Simulation summary

Hg2STe [Pmmn] was studied in PBEsol, where its volume equals 24 Å³ per atom.

In2O3 [C2/m] was studied in PET-MAD-S 1.6 (machine-learned potential), where its volume equals 13 Å³ per atom. Experimentally, In2O3 (R-3c) has a volume of 12.61 Å³/atom (diffraction).

Within PBEsol, the tantalum phosphide TaP [P-6m2, #187] is found to have a volume of 15 Å³ per atom.

NiO [P4/nmm] was studied in LDA, where its volume equals 10 Å³ per atom. As measured, NiO (Fm-3m) has a volume of 9.08 Å³/atom (diffraction).